Formula & Space group & Case & Theory & Remark & Result & observed \\
\hline
Hf2Ni2Sn & P42/mnm & (100) surface plane, spin polarisation off & r2SCAN & - & work function Φ 3.83 eV & - \\
CsRbZrTe3 & P21/c & (11-1) surface plane & r2SCAN & - & surface energy 0.21 J/m² & - \\
Rb3TaO3(O2) & P21/c & (110) surface & r2SCAN & perhaps lowered by a distortion & surface energy 0.27 J/m² & - \\
HfGe3O8 & C2/m & - & HSE06 & - & mean atomic volume 10.1 Å3/atom & - \\
lithium metaborate & C2/m & gap: HSE06, wavelength: 589, thickness: 500 & r2SCAN with independent particles and HSE06's gap & - & variation of the optical absorption onset with polarisation 0.59 eV; abs. coeff. (589 nm) 0.00 per μm; photovoltaic efficiency limit for an absorber thickness of 500 nm 0.0 %; ε_∞ (IPA) 2.57; reciprocal dispersive power 67.2 & - \\
BeAlAsTe & R3m & - & HSE06 & - & calculated bandgap energy 2.34 eV & - \\
Eu3Ag2In9 & Immm & - & r2SCAN, Reuss's bound at 300 K & - & bulk modulus (Reuss bound) at 300 K calculated with r²SCAN 45.4 GPa & - \\
BiV2SbO8 & C2 & carriers: holes & HSE06 with spin-orbit coupling where it matters, averaged at 300 K, over all directions & - & HSE06 mean hole effective mass m_h* 1.53 m₀ & - \\
ZnCr(BO3)2 & R-3 & - & r2SCAN+U & - & largest site-resolved magnetic moment 1.82 μB; magnetic polarization J 0.26 T; FM stabilisation energy against the most favourable competing order 10 meV per magnetic atom & - \\
CrHfSbO6 & P-31c & temperature: 300 & Boltzmann equation in r2SCAN+U & - & mean relative phonon linewidth at 300 K (BTE, r2SCAN+U) 0.75 %; proportion of κ_lat due to intermode phonon tunnelling at 300 K (Boltzmann transport, r²SCAN+U) 1.41 % & - \\
Sr2PbW3Si3N12 & P63 & temperature: 300 & Boltzmann equation in PET-MAD, on a structure that the potential relaxed and DFT didn't & - & mean free path above which phonons carry half of the heat at 300 K (Boltzmann transport, machine-learned potential) 4.4 nm; κ_ph(300 K) along a from Boltzmann transport with a machine-learned force field 0.94 W/m-K; MLIP-BTE κ_l ∥ b at 300 K 0.94 W/m-K; κ_L along c at 300 K (MLIP-BTE) 1.72 W/m-K & - \\
Ba-122 & I4/mmm & (103) surface plane & r2SCAN & - & work function Φ 3.55 eV & BaFe2As2 (122-type iron arsenide, I4/mmm): work function 1.8 eV ((001) face, photoemission spectroscopy) \\
Ni3ZnAl2 & P-3m1 & - & r2SCAN & - & modulus of elasticity in shear 64 GPa; Young's modulus of elasticity 170 GPa & - \\
Sr2YbMgSi2O8 & P21/c & - & r2SCAN & with spin-orbit coupling & E_hull (compound itself excluded from the hull) 41 meV/atom & - \\
Hg2CdSeS2 & Cmc21 & - & r2SCAN+rVV10 & - & magnetic moment 0.00 μB per atom & - \\
beta-bismuth niobate & - & - & r2SCAN & - & E_form -2.30 eV atom⁻¹ & - \\